{"formula": "ordered Mg₀.₅Zn₀.₅O", "sg": "P6̄m2, No. 187", "case": "+1.6% uniaxial strain along [0001]", "xc": "rigid-ion Morse (force field)", "lowest ω_opt(Γ) (< 0 if imaginary) [cm⁻¹]": 210.8}
{"formula": "Lu-123 (Cu₃Ba₂LuO₇)", "xc": "MACE-MPA-0 (machine-learned potential)", "ΔHf [eV/atom]": -2.0}
{"formula": "GdRu2Ge2", "sg": "I4/mmm", "case": "+1% biaxial strain in the (001) plane, other dimensions held", "xc": "SevenNet-0 (machine-learned potential)", "energy difference ΔE with respect to the unstrained lattice [meV/atom]": 3.193, "mean in-plane stress σ∥ (positive = tensile) [GPa]": 2.743}
{"formula": "ordered Mg₀.₂₅Zn₀.₇₅O", "sg": "P3m1, No. 156", "case": "+2.4% biaxial strain in the (0001) plane", "experiment": "Mg0.25Zn0.75O (alloy, wurtzite, P63mc): band gap = 3.8 eV (film, 300 K, optical absorption)", "xc": "PBE0+D3(BJ)", "theoretical direct band gap [eV]": 3.512}
{"formula": "AuTe₂I", "sg": "Pmma, No. 51", "xc": "r2SCAN+rVV10", "remark": "doubtful", "density of states within about 0.2 eV of the Fermi energy [states/eV per atom]": 0.100}
{"formula": "TiGe", "sg": "F4̄3m, No. 216", "case": "on the lattice of SnGe", "xc": "DFT (LDA)", "theoretical direct band gap [eV]": 0.346}
{"formula": "Zr₂PbCaO₆", "sg": "Pmm2, No. 25", "xc": "DFT-PBEsol", "cell volume per atom [Å³/atom]": 14}
{"formula": "InAlSeTe₂", "case": "sheet, on the lattice of SbInSeTe2", "xc": "RPBE", "remark": "doubtful", "density of states within about 0.2 eV of the Fermi energy [states/eV per atom]": 0.228}
{"formula": "H2TiWO6", "sg": "R3", "xc": "DFT (r2SCAN)", "theoretical bandgap [eV]": 2.2}
{"formula": "Co2Ni3Si10", "sg": "R-3m", "xc": "PET-OMat-S (machine-learned potential)", "incompressibility [GPa]": 150}
{"formula": "zinc-blende CdTe", "sg": "F4̄3m, No. 216", "experiment": "volume = 34.01 Å³/atom (diffraction)", "xc": "MACE-MPA-0 (machine-learned potential)", "cell volume per atom [Å³/atom]": 37}
{"formula": "MoTaSe₄", "sg": "P6̄m2, No. 187", "xc": "rev-vdW-DF2", "ΔHf [eV/atom]": -0.7}
{"formula": "Ga₂NP", "sg": "P3̄m1, No. 164", "xc": "rev-vdW-DF2", "cell volume per atom [Å³/atom]": 13}
{"formula": "baddeleyite-type TiO₂", "sg": "P2₁/c, No. 14", "xc": "DFT-PBEsol", "shortest Ti nearest-neighbour distance [angstrom]": 1.875, "longest Ti–X distance (X = first-shell neighbor) [angstrom]": 2.175}
{"formula": "Ni₂PdCo", "sg": "I4̄m2, No. 119", "case": "on the lattice of PtPdNi2", "xc": "DFT-PBEsol", "Drude plasma energy ħω_p along the c axis [eV]": 5.478, "⟨ρλ⟩ (orientational average) [10⁻¹⁶ Ω m²]": 6.623, "ρλ perpendicular to the c-axis [10⁻¹⁶ Ω m²]": 6.215, "product of resistivity and electron mean free path along the c direction [10⁻¹⁶ Ω m²]": 7.626}
{"formula": "alpha-quartz SiO₂", "sg": "P3₂21, No. 154", "case": "-0.8% biaxial strain in the (0001) plane", "xc": "DFT-PBE", "energy difference ΔE with respect to the unstrained lattice [meV/atom]": 0.687, "mean in-plane stress σ∥ (positive = tensile) [GPa]": -0.657}